DFT results

compound, symmetry, case, theory, remark, result, lab value
AlN, -, -, r²SCAN+D4, the highest of several in any direction, LO phonon at Γ 932 cm⁻¹, "zone-centre LO phonon 917 cm⁻¹ (wurtzite, E1)"
ThSi, Pnma, -, optB88-vdW, -, lattice constant a 7.959 Å; lattice constant b 4.174 Å; lattice constant c 5.910 Å, "a = 7.88, b = 4.15, c = 5.89 Å (diffraction, on the paper's own axes)"
NaInSe2, R-3m, on the r2SCAN structure, G₀W₀@r²SCAN, -, calculated band gap 2.29 eV, -
hexagonal Laves phase Os2La, -, -, B3LYP, -, magnetic moment 0.00 μB/atom, -
KF, Fm-3m, -, BEEF-vdW, -, volume 20.7 Å³/atom, volume 19.11 Å³/atom (diffraction)
weissbergite (TlSbS2), "P-1, triclinic", -, OFR2, -, lattice constant a 6.139 Å; lattice constant b 6.306 Å; lattice constant c 11.739 Å; cell angle α 101.46 degrees; cell angle β 97.11 degrees; cell angle γ 104.14 degrees, "a = 6.123, b = 6.293, c = 11.838 Å (on the paper's own axes)"
zinc-blende CdSe, "F-43m, cubic", -, HSE06, -, volume 29.0 Å³/atom, CdSe (P63mc): volume 28.05 Å³/atom (diffraction)
LiYF4, I41/a, -, r²SCANh, -, lattice constant a 5.148 Å; lattice constant c 10.710 Å, "a = 5.18, c = 10.74 Å (tetragonal, single crystal)"
YCl3, C2/m, -, B3LYP, it relaxed far from the starting structure, volume 52.0 Å³/atom, volume 31.05 Å³/atom (diffraction)
chalcopyrite CuGaTe2, I-42d, -, BLYP, -, elastic constant C33 57.1 GPa; elastic constant C44 29.4 GPa; elastic constant C66 29.6 GPa, -
rock-salt AgF, Fm-3m, -, PBEsol, without LO-TO splitting, highest zone-center phonon 189 cm-1, zone-centre TO phonon 5.1 THz (NaCl structure)
tetragonal BiOBr, "P4/nmm, tetragonal", -, SCAN, -, volume 21.7 Å³/atom, volume 20.64 Å³/atom (diffraction)
spinel ZnGa2O4, Fd-3m, -, PBE, -, formation energy -1.75 eV/atom, -
AlScO3 perovskite, "Pnma, orthorhombic", -, HSEsol, -, calculated least direct gap 6.81 eV, -
chalcopyrite ZnSiAs2, -, geometry optimized with r2SCAN, "r²SCAN with independent particles and G0W0's gap, where absorption reaches 1 per μm", -, calculated optical gap 2.31 eV, band gap 1.7 eV
Ni2P, P-62m, -, "BEEF-vdW, with its ensemble's spread", -, formation energy -0.44 eV/atom, formation enthalpy -44 kcal/mol (298 K)